Computed values

compound  symmetry  case  expt.  theory  result
CdZn4Se5  I-4  -  Cd0.2Zn0.8Se (alloy, zincblende, F-43m): band gap 2.37 eV (film, 300 K, spectroscopic ellipsometry)  hybrid DFT (HSE06)  calculated band gap 2.18 eV
chalcopyrite ZnSnAs2  -  -  static permittivity 15.6 (300 K)  DFT (r2SCAN)  static permittivity 16.1
MnPdO4  P21/c  -  -  DFT (r2SCAN)  volume 9.8 Å³ per atom
O3-NaScO2  R-3m  -  -  hybrid DFT (HSE06)  energy of formation -2.97 eV per atom
BeGeP2  I-42d  -  -  hybrid DFT (HSE06)  calculated band gap 1.61 eV
SrPdIn2(112) slab  Cmcm  -  -  DFT (r2SCAN)  surface energy 0.78 J/m²
Sc4SiTe3(121) slab  P2/c  -  -  DFT (r2SCAN)  surface energy 0.54 J/m²
MoZn7(311) slab  Fm-3m  -  -  DFT (r2SCAN)  surface energy 1.35 J/m²
Cs6BaCl8  Fm-3m  (100) surface  -  DFT (r2SCAN)  surface energy 0.12 J/m²
Sc4Zn(105) slab  I4/mmm  -  -  DFT (r2SCAN)  work function 3.74 eV
tetragonal InTe  -  -  formation enthalpy -17.2 kcal/mol (298 K)  r2SCAN+rVV10  energy of formation -0.37 eV per atom
MgNi4O8  R-3m  gap: HSE06, wavelength: 589, thickness: 500  -  r2SCAN+U with independent particles and HSE06's gap, at long wavelengths  long-wave refractive index by independent particles 2.567; long-wave birefringence by independent particles 0.438